Within mBJ, Ag₂SnSeSTe (space group Cc, #9) is found to have a reciprocal of the direction-averaged inverse hole effective mass of 0.348 m_e.
Within LMBJ, ZrAuGa (space group F-43m) is found to have a reciprocal of the direction-averaged inverse hole effective mass of 0.294 m_e.
RbTlPdF3Br (space group Pm) (+1% biaxial strain in the (001) plane) was studied in r²SCAN, where its E_strained − E_unstrained equals 0.624 meV atom⁻¹ and its average in-plane stress (σ_xx + σ_yy)/2 (tensile > 0) equals 0.444 GPa.
Be₅Hf (space group P6/mmm, #191) was studied in PBEsol, where its formation energy equals -0.23 eV/atom.
Within vdW-DF-C09, BaCrF₆ (space group R3̄, #148) (remark: doubtful: it includes the strain energy of another functional's geometry) is found to have a formation energy of -3.14 eV/atom.
Within B3PW91, Al₂SeS (space group P2/m, #10) is found to have a calculated minimum vertical band gap of 2.862 eV.
LaNi2PN (space group Cmcm) was studied in HSE06, where its formation energy equals -0.83 eV/atom.
BeZnTe₂ (space group Pmn2₁, #31) (uniaxial strain ε = -1.2% along [001]) was studied in r²SCAN, where its atomic volume equals 25.4 Å³/atom.
Zr₃N₄ (space group C2/m, #12) was studied in r2SCAN-L, where its atomic volume equals 13.6 Å³/atom. In experiments on Zr3N4 (I-43d), the volume is 10.94 Å³/atom (diffraction).
Ti4NbCo (space group P4/mmm) (+6.75% shear strain between [001] and [100]) was studied in mBEEF, where its net spin moment equals 0.07 μB/atom.
Within GAM, GaHBr (space group Immm) is found to have a relative permittivity ε_r (electronic contribution, averaged over directions) of 3.852 and a direction-averaged n(0) of 1.963.
CdBeSSe (space group P4̄m2, #115) was studied in CAM-B3LYP, where its calculated bandgap equals 5.51 eV.
LiGaTe₂ (space group P4̄m2, #115) was studied in PET-MAD-S 1.6+D3(BJ) (machine-learned potential), where its atomic volume equals 28.9 Å³/atom.
BaSrCu₂Cr₂As₄ (space group C222, #21) was studied in r²SCAN, where its mean density of states in a window of roughly ±0.4 eV centred on E_F equals 0.379 states/eV per atom, its spin polarization P close to the Fermi level equals 93.83 %, its highest zone-center phonon frequency of the computed cell equals 256.1 1/cm, its largest local spin magnetic moment μ_spin equals 3.206 Bohr magnetons and its ΔH_mix relative to BaCuCrAs₂ (I4̄m2) and SrCuCrAs₂ (I4̄m2) equals 5.245 meV atom⁻¹.
NiGaAl (space group F4̄3m, #216) (lattice parameters set to CuGaAl values) was studied in r²SCAN, where its calculated bandgap equals 0.00 eV.
Within LDA, HfZrMo2 (space group Fm-3m) (on the lattice of HfTaMo2) (remark: doubtful: the average over energy may be far from the value at the Fermi level itself, and can even change the other way) is found to have a mean density of states in a window of roughly ±0.2 eV centred on E_F of 1.450 states/eV per atom.
CuPb₂As₃ (space group Cc, #9) (under biaxial strain of +3% in the (010) plane) was studied in PET-MAD-S 1.6 (machine-learned potential), where its atomic volume equals 28.4 Å³/atom.
cubic Na3PSe4 (space group I-43m) was studied in PBEsol (remark: without LO-TO splitting), where its highest phonon wavenumber at q = 0 (without LO–TO splitting) equals 402 1/cm.
Zn₂PN₃ (space group Cmc2₁, #36) (under biaxial strain of -1% in the (010) plane) was studied in HSE06, where its calculated bandgap equals 4.27 eV. Experimentally, unstrained Zn2PN3 (Cmc21) has a band gap of 3.7 eV (powder, diffuse reflectance).
Within r²SCAN, LuAl (space group Pm3̄m, #221) (uniaxial ε_[001] = +1.6%, ε_⊥ = 0) is found to have a mean density of states in a window of roughly ±0.2 eV centred on E_F of 0.381 states/eV per atom, a mean Fermi velocity ⟨v_F⟩ of 6.926 10⁵ m/s, an E_strained − E_unstrained of 1.535 meV atom⁻¹ and a stress along the uniaxial loading direction (positive for tension) of 1.389 GPa.
Within PBEsol, Na2Ga2S3Se (space group C2) is found to have a bulk modulus of 34 GPa.
BaLa₂Ru (space group R3m, #160) was studied in MACE-MPA-0 (machine-learned potential), where its atomic volume equals 39.5 Å³/atom.
TiPdSi (space group P6̄2m, #189) was studied in r²SCAN, where its formation energy equals -0.84 eV/atom.
Within PET-MAD-S 1.6 (machine-learned potential), V₅W₃ (space group Cmmm, #65) is found to have an atomic volume of 14.4 Å³/atom.